Simulation summary

crystal & symmetry & theory & remark & cell volume per atom [Å³ per atom] & experiment \\
\hline
SnGe & I-4m2 & GFN1-xTB (tight binding) & - & 28.3 & - \\
SnMg4GeSi2N8 & P1 & DFT (PBEsol) & - & 11.7 & - \\
MoW2 & Cmmm & DFT (PBE) & - & 16.0 & - \\
CaBe2Ge2 & P4/nmm & PET-OMAD-S (machine-learned potential) & - & 15.5 & volume = 16.03 Å³/atom (diffraction) \\
NaLi2Bi3S6 & C2/m & DFT (PBE) & - & 22.7 & - \\
fluorite-type BaF2 & - & WC & - & 19.5 & volume = 19.86 Å³/atom (diffraction) \\
Cd4Te3S & P-43m & DFT (PBE) & - & 33.5 & - \\
Na2SeO3 & P321 & DFT (PBEsol) & - & 14.2 & Na2SeO3 (P21/c): volume = 14.03 Å³/atom (293 K, diffraction) \\
NaH2OCl & Cmcm & DFT (r2SCAN) & - & 13.9 & - \\
AgCu3O2 & R-3m & PBE+U & doubtful: it relaxed to a cell whose proportions differ from the given one's by over 8% & 14.9 & - \\
Al5Cu4Ag & Cm & EAM (force field) & doubtful: it relaxed to a cell whose proportions differ from the given one's by over 8% & 15.8 & - \\
IrTiSi2 & Pmc21 & DFT (PBE) & - & 14.3 & - \\
CoTa2 & I4/mcm & EAM (force field) & - & 15.7 & volume = 15.49 Å³/atom (diffraction) \\
Al3GaP3As & Amm2 & DFT (PBE) & - & 21.7 & - \\
Ga3AlIn2As6 & C2 & DFT (PBEsol) & - & 24.4 & - \\
Sn2In2Au11Ag & I4/mmm & PET-MAD-S 1.6 (machine-learned potential) & - & 18.9 & - \\
GaInP2 & P3m1 & DFT (r2SCAN) & - & 23.0 & - \\
SnGeO4 & P-421m & CHGNet 0.3.0+D3(BJ) (machine-learned potential) & - & 11.0 & - \\
Al2In6Te7S & Amm2 & DFT (PBE) & - & 31.6 & - \\
NbTiC2 & P4/mmm & DFT (PBEsol) & - & 10.5 & - \\
In4CuAg & I422 & MACE-MPA-0 (machine-learned potential) & - & 21.8 & - \\
Ag & Fm-3m & DFT (PBE) & - & 17.9 & volume = 16.87 Å³/atom (diffraction) \\
GaAlInP3 & P3m1 & SevenNet-l3i5 (machine-learned potential) & - & 22.5 & - \\
Zn5S3Se2 & C2 & Stillinger-Weber (force field) & - & 21.2 & - \\